Within PBEsol, GdFe4Al8 (I4/mmm) (-1.6% biaxial strain in the (001) plane) is found to have a cell parameter a of 8.499 angstrom, a lattice parameter c of 4.998 angstrom, a density ρ of 5.487 g/cm³, a mean nearest-neighbor separation of 2.540 angstrom, a shortest bond length from Al to its first coordination sphere of 2.477 angstrom and a longest Al–X distance (X = first-shell neighbor) of 3.156 angstrom. As measured, unstrained GdFe4Al8 (ThMn12 type, I4/mmm) has a = 8.75, c = 5.01 Å (X-ray diffraction).

Within GW (G0W0@LDA), CsCl-type CsBr (Pm$\bar{3}$m) (1.5 GPa) is found to have a computed lowest direct band-gap energy E$_{dir}$ of 6.744 eV. Experiment gives CsBr (Pm-3m) at ambient pressure a band gap of 7.3 eV.

Within PBEsol, rock-salt ScN ((001) in-plane biaxial strain of +4.5%, no out-of-plane cell relaxation) (remark: without LO-TO splitting) is found to have a maximum zone-center phonon frequency (no LO-TO splitting) of 311 cm-1. As measured, ScN (Fm-3m) has a highest zone-centre phonon of 340.7 cm⁻¹ (film, spectroscopic ellipsometry).

Within revPBE, Ag$_2$HgBi (F$\bar{4}$3m) is found to have a computed band-gap energy of 0.0 eV.

A sheet of WTe2 was studied in SCAN, where its electron effective mass m* equals 0.28 m_0.

Pb2ZrTiO6 (P4/mmm) (started as P4/mmm) was studied in PBEsol, where its computed lowest direct band-gap energy E$_{dir}$ equals 2.159 eV.

LiGaVS$_4$ (Imma) was studied in PBEsol, where its ΔH$_f$ equals -0.9 eV/atom.

GaSc$_2$BN$_4$ (P3m1) was studied in SCAN, where its electron effective mass m* equals 0.31 m_0.

Within PET-OMat-S (machine-learned potential), HfTi$_6$N$_7$ (I4/mmm) is found to have a C$_{44}$ of 128.3 GPa, a polycrystalline Poisson's ratio ν (Hill average) of 0.262, a polycrystalline longitudinal sound velocity of 8.388 km s⁻¹, a polycrystalline shear wave velocity of 4.766 km s⁻¹ and a θ$_D$^el of 732.5 K.

Al$_2$SiO$_5$ (Pnnm) (+4.5% [001] uniaxial strain) was studied in PBEsol, where its longest O–X distance (X = first-shell neighbor) equals 1.865 angstrom and its average Poisson strain equals -1.378 %.

Within GFN1-xTB (tight binding), MoW3S6Se2 (Cm) (remark: doubtful) is found to have an electron effective mass m* of 0.95 m_0.

Ba$_2$ZrSnO$_6$ (P4/mmm) was studied in PBE, where its computed lowest direct band-gap energy E$_{dir}$ equals 2.333 eV. When BaZr0.5Sn0.5O3 (alloy, Pm-3m) is measured, the band gap is 4.2 eV (UV-vis diffuse reflectance at room temperature).

InCuO (Cmme) was studied in SCAN, where its computed band-gap energy equals 0.0 eV.

A two-dimensional crystal of Sb$_2$Te$_3$ was studied in PBE (remark: without LO-TO splitting), where its maximum zone-center phonon frequency (no LO-TO splitting) equals 170 cm-1.

Within PBE, HfNbC$_2$ (P4/mmm) is found to have a lowest Γ-point phonon frequency excluding acoustic modes (imaginary reported as negative) of 185.6 cm-1.

LiPF6 (R-3) (+3% biaxial strain in the (0001) plane) was studied in PBE, where its cell volume per atom equals 12 Å3/atom.

Na$_2$SrSiS$_4$ (P$\bar{4}$2c) was studied in PBEsol, where its electron effective mass m* equals 0.42 m_0.

Ge$_7$Si (P3m1) (-0.75% [11$\bar{2}$0] uniaxial strain) was studied in PBEsol, where its lowest Γ-point phonon frequency excluding acoustic modes (imaginary reported as negative) equals 48.03 cm-1.

A two-dimensional crystal of TaOBrI was studied in r2SCAN, where its computed band-gap energy equals 1.3 eV.

Within r2SCAN+D3(BJ), In$_2$Ga$_2$N$_3$As (P3m1) (2 GPa) (remark: doubtful: the k-mesh, or the interpolation on it, may be too coarse) is found to have a mean density of states in a window of roughly ±0.2 eV centred on E$_F$ of 0.164 states/eV per atom.

Within LDA, LiGaBr$_4$ (Cmmm) is found to have a cell volume per atom of 24 Å3/atom.

Within PBE, HfNb$_3$O$_8$ (Cmmm) (+1.6% axial strain along [100] at fixed cross-section) is found to have a mean density of states in a window of roughly ±0.4 eV centred on E$_F$ of 0.550 states/eV per atom.

Within rigid-ion Morse (force field), cubic BaTiO$_3$ (Pm$\bar{3}$m) ((110) plane strained biaxially by +1.5%) is found to have a strain energy per atom of 6.046 meV/atom and a mean in-plane stress σ$_∥$ (positive = tensile) of 4.920 GPa.

Within PW91, SiGe (Pmna) (remark: without LO-TO splitting) is found to have a maximum zone-center phonon frequency (no LO-TO splitting) of 476 cm-1. Experimentally, Si0.5Ge0.5 (diamond-type random alloy, Fd-3m) has a highest zone-centre phonon of 490 cm⁻¹ (film, 300 K, Raman scattering).